Sr3CaHf4O12 (space group Pm) / PBE0 / theoretical band gap 6.66 eV
AgGeInSe4 (space group I-4) / r2SCAN with the gap of HSE06, with independent particles / highest principal refractive index n_max (1310 nm) 2.83
Li2CuSn2 (space group I41/amd) / r2SCAN+rVV10 / bulk modulus B_0 56 GPa
TaW7 (space group P4/mmm) / r2SCAN meta-GGA / average volume per atom 16.1 Å3/atom
Ni3O11P3 (space group P2_1/c) / r2SCAN with the gap of HSE06, with independent particles / film extinction coefficient at 365 nm 0.30 / film refractive index at 365 nm 1.78
AgHgAsS3 (space group Cc) / r2SCAN+rVV10 / average volume per atom 21.9 Å3/atom; vs experiment: volume 21.86 Å³/atom (diffraction)
Ta2W5 (space group R-3m) / Ziman's formula (on r2SCAN's electron-phonon coupling, with PBEsol's spin-orbit correction) / d ln ρ_e-ph/dT at T = 300 K (r2SCAN, SOC-corrected where applicable) 0.366 % per K
AgCdCuS4Sn (space group I-4), wavelength: 850, thickness: 800, diameter: 10, bias: 2.8, gap: G0W0, bands: hse06 / AMSET (on HSE06's bands) / electron mobility (μ_e) in the PD 523.8 cm² V⁻¹ s⁻¹ / μ_p in the photodiode 40.4 cm² V⁻¹ s⁻¹
GdMnO3 (space group Pnma), (201) surface / r2SCAN meta-GGA (remark: may be polar) / surface energy per unit area 1.29 J m-2
IrGeAs (space group P21/c) / r2SCAN meta-GGA / average volume per atom 17.1 Å3/atom
NdRhCu (space group Imma), (001) surface / r2SCAN meta-GGA / surface energy per unit area 1.28 J m-2
O4Pb2Pt (space group P4_2/mbc), temperature: 300 / HSE06 hybrid DFT / component of the lattice thermal conductivity tensor along c at 300 K (DFT-HSE06, BTE) 6.20 W m⁻¹ K⁻¹
Al3GaN4 (space group Pmn2_1) / an optimally tuned hybrid (PBE-based, with a spin-orbit correction) / theoretical energy difference ΔE_g between the smallest direct and fundamental band gaps using the optimally tuned (OT) hybrid 0.00 eV
Li5MoO5 (space group C2/m) / r2SCAN meta-GGA / bulk modulus B_0 111 GPa
(111)-oriented Pb6Te5 surface (space group C2/m) / r2SCAN+rVV10 / surface energy per unit area 0.34 J m-2
Cl2PdTe (space group P-1) / HSE06 hybrid DFT / theoretical band gap 1.52 eV